Simulation summary

1. RbLiTa2O6 in Amm2: DFT-PBE theoretical smallest direct gap 2.889 eV
2. Ga2AlN3 in P3m1: hybrid DFT (HSE06) theoretical smallest direct gap 3.656 eV; vs measured: Ga2AlN3 (alloy, P63mc): band gap 4.09 eV (film, photoluminescence peak)
3. HfSiO4 in Ima2, at 3 GPa: hybrid DFT (HSE06) theoretical smallest direct gap 6.040 eV
4. GeSi3O8 in Cmmm, No. 65, biaxial ε_∥ = +0.8%, (001) plane: HSE06@PBE theoretical smallest direct gap 5.822 eV
5. sodium bromide in Fm-3m, No. 225, in the AgBr lattice: optB88-vdW theoretical smallest direct gap 4.527 eV; vs measured: unstrained NaBr (Fm-3m): band gap 7.7 eV (single crystal)
6. Al7P3As2Sb2 in R3m, No. 160, -4.5% (0001) biaxial strain, out-of-plane dimension fixed: B3LYP theoretical smallest direct gap 2.085 eV
7. GaSc3O6 in R3, No. 146, biaxial ε_∥ = +0.5%, (0001) plane: hybrid DFT (HSE06) theoretical smallest direct gap 6.239 eV
8. In2Ga2SSe3 in P3m1, No. 156: PBE+D3(BJ) theoretical smallest direct gap 0.455 eV
9. Hf2GeO6 in P-3m1: PBE0@PBE theoretical smallest direct gap 4.640 eV
10. Al2PAs in P3m1, No. 156, +3.6% (0001) biaxial strain, out-of-plane dimension fixed: HSE06@PBE theoretical smallest direct gap 2.091 eV
11. MgZnSn4O10 in Amm2, No. 38, biaxial ε_∥ = +1%, (001) plane: DFT (LDA) theoretical smallest direct gap 1.504 eV
12. Ga5AlAs6 in P3m1, No. 156: HSE06+D3(BJ) theoretical smallest direct gap 1.421 eV
13. 3C-silicon carbide: hybrid DFT (HSE06) theoretical smallest direct gap 5.724 eV; vs measured: smallest direct gap 6.0 eV (3C, 298 K)
14. WMoTe4 in Cm, +1.6% uniaxial strain along [010], other dimensions held: DFT-PBE theoretical smallest direct gap 1.008 eV
15. Pb3S2Se in Immm, No. 71: optB88-vdW theoretical smallest direct gap 0.594 eV
16. beryllium sulphate in F-43m, No. 216: DFT-PBE theoretical smallest direct gap 6.099 eV